First-principles data

Q: What does MACE-MPA-0 (machine-learned potential) give for Pt?
A: The arithmetic mean of the Voigt and Reuss shear moduli is 49.09 GPa, the Young's modulus E in the Hill approximation is 138.2 GPa, the elastic stiffness coefficient c$_{11}$ is 292.8 GPa, the elastic stiffness coefficient c$_{12}$ is 228.8 GPa, the elastic stiffness coefficient c$_{44}$ is 65.45 GPa and the ν (Hill average) is 0.408.
In the lab, it shows a shear modulus of 61 GPa (polycrystal, 291 K, pure, cast), a Young's modulus of 170 GPa (fcc, 293 K), a C11 of 347 GPa (cubic, single crystal, 298 K), a C12 of 250.7 GPa (fcc, 298 K), a C44 of 76.5 GPa (fcc) and a Poisson's ratio of 0.377 (293 K).

Q: What does HSE06@PBE give for GeSi$_5$ in #12?
A: The calculated band gap is 1.09 eV.

Q: What does PBE give for PbSiC2 in P-4m2 (remark: without LO-TO splitting)?
A: The ω$_{max}$(Γ) is 652 1/cm.

Q: What does PBE+D3(BJ) give for HgTe in P3221 (remark: without LO-TO splitting)?
A: The ω$_{max}$(Γ) is 163 1/cm.
In the lab, HgTe (zinc blende, F-43m) shows a highest zone-centre phonon of 116 cm⁻¹ (film, 1.5 K, resonant Raman scattering).